VTi$_2$S$_2$Se$_4$ (P3m1), lattice fixed to that of TaTi$_2$S$_2$Se$_4$ by rev-vdW-DF2 => computed bandgap 0.00 eV
BeMnS$_2$ (I-42d), under an applied pressure of 4.5 GPa by HSE06 => strong-absorption edge at α = 10 × 10⁴ cm⁻¹ 4.169 eV, optical reflectance for 589 nm light 16.91 %, refractive index n (λ = 589 nm) 2.397, 589 nm extinction coefficient 0.000, refractive index n (λ = 193 nm) 2.816, 193 nm extinction coefficient 0.683
chalcopyrite silver gallium telluride, under uniaxial strain of +1% in the [110] direction, other dimensions fixed by PBEsol (remark: doubtful: the gap is so narrow that the bands may be inverted) => harmonic mean of the directional hole effective masses 0.072 m_e
FePt3Cd2 (P4/mmm), on the lattice of FePt3Zn2 by WC => D(E) averaged from about 0.2 eV below to about 0.2 eV above E$_F$ 0.562 states/eV per atom, degree of spin polarisation around E$_F$ -50.00 %, largest atomic spin magnetic moment 2.986 Bohr magnetons
ordered Ta$_{1.5}$Nb$_{0.5}$O$_5$ (Cm) by vdW-DF => computed bandgap 1.79 eV
Hf$_3$Zr$_3$PdSb$_2$ (P-62m) by WC => D(E) averaged from about 0.2 eV below to about 0.2 eV above E$_F$ 0.670 states/eV per atom
MgGa2S4 (R3m) by r2SCAN => volume per atom 19.4 Å3/atom [measured: MgGa2S4 (C2/c): volume = 20.81 Å³/atom (diffraction)]
CaLaSe2 (P4/mmm) by LDA => Debye temperature Θ$_D$ from the average sound velocity 304.5 K
ordered Sr$_{0.5}$Ca$_{0.5}$Cd$_2$Al$_2$N$_4$ (P1), lattice fixed to that of SrCaMg$_4$Al$_4$N$_8$ by HSE06 => computed bandgap 2.22 eV
FePb$_4$ (P4/mcc), lattice fixed to that of FeSn$_4$ by HSE06 => computed bandgap 0.00 eV
Sc$_2$IrCoGa$_4$ (Amm2), biaxial ε$_∥$ = +2%, (001) plane by r2SCAN => energy relative to the unstrained structure 8.564 meV per atom, mean biaxial stress (tension positive) 4.310 GPa
B20 CoGe (P213), -2.4% biaxial strain in the (001) plane by PBEsol => energy relative to the unstrained structure 14.16 meV per atom, mean biaxial stress (tension positive) -7.990 GPa